Within HSE06, tetragonal CdKO2Rb (I4mm) is found to have a volume of 23.6 Å³ per atom.
Rb5CuO2Te (P4/mmm) (on the lattice of Cs5CuO2Te) was studied in r2SCAN, where its bulk modulus equals 10 GPa.
Ti2NbNi3 (Amm2) was studied in r2SCAN (remark: doubtful: it includes the strain energy of another functional's geometry), where its formation energy equals -0.02 eV per atom.
Within HSE06+D3(BJ), monoclinic S4Se4Sn3Zr (P2/m) is found to have a computed smallest direct gap of 1.419 eV.
Within MACE-MPA-0 (machine-learned potential), tetragonal CaFeP2Rh (I-4m2) is found to have a shear modulus (Hill average) of 56.76 GPa, a Young's modulus (Hill average) of 134.5 GPa, an elastic constant C11 of 210.1 GPa, an elastic constant C12 of 49.89 GPa, an elastic constant C13 of 38.53 GPa and an elastic constant C33 of 66.51 GPa.
Within r2SCAN, tetragonal FeGa4Sc2Sn2 (I4/mmm) (ε_biax = -0.75% in the (001) plane) (remark: doubtful) is found to have a density of states within about 0.2 eV of the Fermi level of 0.238 states/eV per atom.
Within r2SCAN, luzonite AsCu3S4 (pressurized to 6 GPa) is found to have a median energy of the optical transitions of 2.728 eV.
Within rVV10, rhombohedral Bi2GaS6Sb (R3m) (pressurized to 3 GPa) (remark: doubtful: the gap is so narrow that the bands may be inverted) is found to have a hole mass (harmonic mean over directions) of 0.434 m_e.
Within HSE06, CaAu2Se4 (I41/a) (at 1 GPa) is found to have a computed band gap of 0.78 eV.
trigonal germanium diselenide (P3_121) was studied in HSE06, where its volume equals 27.5 Å³ per atom.
Within MACE-MPA-0 (machine-learned potential), hexagonal BiIn2Ni3 (P6_3/mmc) is found to have a shear modulus (Hill average) of 40.19 GPa, a Young's modulus (Hill average) of 105.0 GPa, a highest zone-centre vibration of the computed cell of 216.5 cm⁻¹, an energy relative to the P-6m2 order of 7.366 meV/atom, a Poisson's ratio (Hill average) of 0.306 and a longitudinal speed of sound in a polycrystal of 3.934 km/s.
Within r2SCAN+rVV10, cubic Rh3V (Pm-3m) (ε_biax = +0.8% in the (001) plane) (remark: doubtful: the average over energy may be far from the value at the Fermi level itself, and can even change the other way) is found to have a density of states within about 0.2 eV of the Fermi level of 0.558 states/eV per atom.
In experiments on ScSi2 (P6/mmm), the volume is 14.97 Å³/atom (diffraction). hexagonal scandium disilicide (P6/mmm) was studied in PBEsol, where its volume equals 16.5 Å³ per atom.
Hf2ZrNbS8 (P3m1) (+0.8% uniaxial strain along [1-100]) was studied in r2SCAN+D3(BJ), where its lattice constant a equals 3.594 Å, its lattice constant c equals 23.37 Å, its density equals 5.092 g/cm³, its mean distance to the nearest neighbour equals 2.526 Å, its shortest distance from Zr to its first shell of neighbours equals 2.543 Å and its longest distance from Zr to its first shell of neighbours equals 2.549 Å.
Within SevenNet-l3i5 (machine-learned potential), tetragonal Ni3Ta2 (P4/nmm) (ε_biax = -0.5% in the (001) plane) is found to have an energy relative to the unstrained cell of 0.394 meV/atom and a mean in-plane stress, positive in tension of -0.928 GPa.
tetragonal Mo2O8PbSr (I-4) ([001] axis strained uniaxially by -1.6%) was studied in HSE06+BSE (remark: doubtful: the k-points may have missed a band edge, or a crossing of bands), where its binding energy of the lowest direct exciton equals 1.135 eV.
monoclinic AlIn3P3Sb (Pm) was studied in PBEsol, where its volume equals 26.2 Å³ per atom.
When La2O3 (C-form, Ia-3) is measured, the optical gap is 5.6 eV (film, onset of strong absorption, UV absorption edge). Within optB88-vdW, orthorhombic lanthanum oxide (Pnma) (ε_biax = +1% in the (100) plane) is found to have a computed smallest direct gap of 2.755 eV.
Within LDA, monoclinic AsIn3NSb (Cm) (remark: doubtful: it includes the strain energy of another functional's geometry) is found to have an energy relative to the Cm order with 33% unlike pairs of -0.682 meV/atom.
Within r2SCAN, triclinic Ag2CdGa2S8Zn3 (P1) is found to have a lattice constant a of 6.419 Å, a lattice constant b of 6.681 Å, a lattice constant c of 7.915 Å, a density of 4.502 g/cm³, a mean distance to the nearest neighbour of 2.336 Å and a shortest distance from Cd to its first shell of neighbours of 2.517 Å.
monoclinic C3Cr2V2 (C2/m) (ε_biax = +0.5% in the (001) plane) was studied in MACE-MPA-0 (machine-learned potential), where its volume equals 9.5 Å³ per atom.
Within GW (G0W0 from r2SCAN), cubic Hg3S4Sn (P-43m) (ε_biax = -1% in the (001) plane) is found to have a computed smallest direct gap of 1.584 eV.
rhombohedral InSc2Se (R3m) (in the Sc2InS lattice) was studied in optB88-vdW, where its density of states within about 0.2 eV of the Fermi level equals 0.672 states/eV per atom and its mean Fermi velocity equals 3.259 10⁵ m/s.
K3SiTe3 (C2/m) was studied in HSE06, where its formation energy equals -0.93 eV per atom.
rhombohedral CoRuZr2 (R-3m) was studied in HSE06 (remark: not the ground state), where its magnetic moment equals 0.00 μB per atom.
Within TM, MoSeTe (P-3m1) (remark: doubtful: it includes the strain energy of another functional's geometry) is found to have a formation energy of -0.52 eV per atom.
Sc3Co4Cu (R-3m) was studied in MS1 (remark: doubtful: it includes the strain energy of another functional's geometry), where its formation energy equals -0.15 eV per atom.
Within PBEsol+DMFT, trigonal OTi6 (P-31c) (ε_biax = +2.4% in the (10-10) plane) is found to have a largest lasting moment of a d shell in the paramagnet of 0.153 μB, a largest instantaneous moment of a d shell of 1.657 μB and a mass enhancement of the quasiparticles of 1.258.
Within AM05, tetragonal Al4CrFe5 (P4/mmm) is found to have a magnetic moment of 0.01 μB per atom.
trigonal Al4As6BSb (P3m1) was studied in r2SCAN, where its formation energy equals -0.21 eV per atom.
Mn4FePtNi4 (P4mm) was studied in HSE06, where its formation energy equals -0.36 eV per atom.
tetragonal Cu2IrNi (I4/mmm) (ε_biax = -0.8% in the (100) plane) was studied in PBEsol, where its lattice constant c equals 7.268 Å, its density equals 13.22 g/cm³, its mean distance to the nearest neighbour equals 2.546 Å, its shortest distance from Cu to its first shell of neighbours equals 2.543 Å, its longest distance from Cu to its first shell of neighbours equals 2.582 Å and its strain normal to the (100) plane equals 1.238 %.